DFT results

PdSeS [Pca21], -1.5% biaxial strain in the (010) plane; rev-vdW-DF2; lattice constant a 5.599 angstrom; cell length b 7.677 angstrom; c-axis lattice parameter 5.686 angstrom; calculated density 5.909 g cm⁻³; average distance from each atom to its closest neighbor 2.293 angstrom; min. S–1NN distance 2.271 angstrom
PbSiGe2 [No. 156], -0.8% biaxial strain in the (0001) plane; PBE; lattice constant a 4.185 angstrom; c-axis lattice parameter 21.34 angstrom; calculated density 5.857 g cm⁻³; average distance from each atom to its closest neighbor 2.548 angstrom; min. Ge–1NN distance 2.415 angstrom; largest Ge–ligand distance in the first coordination shell 2.795 angstrom
Al3P2As [No. 44]; GFN1-xTB (tight binding) (remark: without LO-TO splitting); maximum zone-center phonon frequency (no LO-TO splitting) 402 cm⁻¹
hexagonal ZrP; RPBE (remark: doubtful: the average over energy may be far from the value at the Fermi level itself, and can even change the other way); electronic density of states near the Fermi level (within about 0.2 eV) 0.303 states/eV per atom
CoCdBr4, two-dimensional structure; r²SCAN; largest on-site spin moment 2.610 μ_B
Hf2ScRbO6 [No. 38], at 7.5 GPa; r²SCAN; atomic volume 13.2 Å^3/atom
CdIn2GeO4 [P-3m1], on the lattice of CdIn2SnO4; LDA; density of states at the Fermi energy 0.235 states/eV per atom
ZnSnO3 [R-3], on the lattice of ZnGeO3; HSE06@PBE; calculated lowest direct band-gap energy E_dir 4.224 eV; vs experiment: unstrained ZnSnO3 (R-3): optical gap 3.7 eV (at an unstated temperature, by optical absorption)
In2Ga2AlP5 [R3m]; PET-OMat-S (machine-learned potential); formation energy -0.36 eV per atom
MoHfO5 [No. 5], at 8 GPa; GLLB-SC; calculated lowest direct band-gap energy E_dir 3.705 eV
TiLi2O3 [No. 71]; BLYP; atomic volume 9.0 Å^3/atom; vs experiment: TiLi2O3 (C2/c): volume 8.86 Å³/atom (diffraction)
Co4WTi [No. 216]; revTPSS; magnetic moment per atom 0.32 μ_B/atom
Al2SiO5 [Pnnm]; r2SCAN+rVV10; reciprocal of the direction-averaged inverse hole effective mass 3.140 mₑ
In3PAs2 [No. 156]; r²SCAN; formation energy -0.38 eV per atom
V2ScN2Br [No. 187], +1.5% uniaxial strain along [1-100]; PET-OMat-S (machine-learned potential); strain-induced change in total energy 2.120 meV per atom; uniaxial tensile stress (negative in compression) 3.353 GPa
OsNbLi2O6 [No. 146], +1.2% biaxial strain in the (0001) plane; LDA; perpendicular strain ε⊥ along the (0001) normal -1.022 %
CuPbTe2 [No. 123]; PBEsol; lattice constant a 4.265 angstrom; c-axis lattice parameter 5.897 angstrom; calculated density 8.143 g cm⁻³; average distance from each atom to its closest neighbor 2.948 angstrom
GaNaTe2 [No. 160]; optB88-vdW; atomic volume 33.1 Å^3/atom
Cs2FBr [Fm-3m]; r²SCAN (remark: doubtful; without LO-TO splitting); maximum zone-center phonon frequency (no LO-TO splitting) 108 cm⁻¹
ReTi2WS8 [No. 187]; PBE+D3(BJ); atomic volume 17.7 Å^3/atom
C3Si3N8 [R3]; PBE; calculated density 3.043 g cm⁻³; average distance from each atom to its closest neighbor 1.449 angstrom; lattice constant a 8.499 angstrom; c-axis lattice parameter 6.081 angstrom; ⟨d⟩ from the C site to its 4 NNs 1.642 angstrom
TaIrCoAl [P4mm]; SevenNet-0 (machine-learned potential); incompressibility 293 GPa
TlCaCl3 [Pm-3m], on the lattice of CsCaCl3; GW (G0W0 from PBE); calculated energy band gap 5.99 eV
In4AlAs2Sb3 [R3m]; PBEsol; lattice constant a 4.436 angstrom; c-axis lattice parameter 54.42 angstrom; calculated density 5.380 g cm⁻³; average distance from each atom to its closest neighbor 2.692 angstrom
Ga8Se5S3 [No. 156]; SevenNet-0+D3(BJ) (machine-learned potential); elastic constant C44 6.29 GPa; ν (Hill average) 0.286
Ga2Cd3SiO8 [No. 8]; PBE; atomic volume 12.3 Å^3/atom
WSb2 [No. 58]; PBEsol; calculated density 10.48 g cm⁻³; average distance from each atom to its closest neighbor 2.744 angstrom; lattice constant a 6.443 angstrom; cell length b 6.980 angstrom; c-axis lattice parameter 3.011 angstrom; ⟨d⟩ from the W site to its 6 NNs 2.752 angstrom
ZnCd2Te3 [No. 8], Cm order; PET-MAD-S 1.6+D3(BJ) (machine-learned potential); Hill-averaged shear modulus GH 16.00 GPa; Hill Young's modulus EH 42.67 GPa; ω_max(Γ) of the simulation cell 176.4 cm⁻¹; total-energy difference E − E(ordered Imm2) 5.667 meV per atom; ν (Hill average) 0.333; longitudinal sound speed in the polycrystalline material 3.327 km s⁻¹
In [No. 191]; LDA; electronic density of states near the Fermi level (within about 0.4 eV) 0.529 states/eV per atom
Al5Ta [No. 167], +0.75% uniaxial strain along [0001]; PBEsol; avg. transverse strain εT -0.183 %
SiO2 [No. 181], +1.5% biaxial strain in the (0001) plane; MS2 (remark: doubtful); reciprocal of the direction-averaged inverse hole effective mass 2.514 mₑ
Ta2O5 [No. 65]; r²SCAN; atomic volume 13.8 Å^3/atom; vs experiment: Ta2O5 (Pmmm): volume 12.73 Å³/atom (diffraction)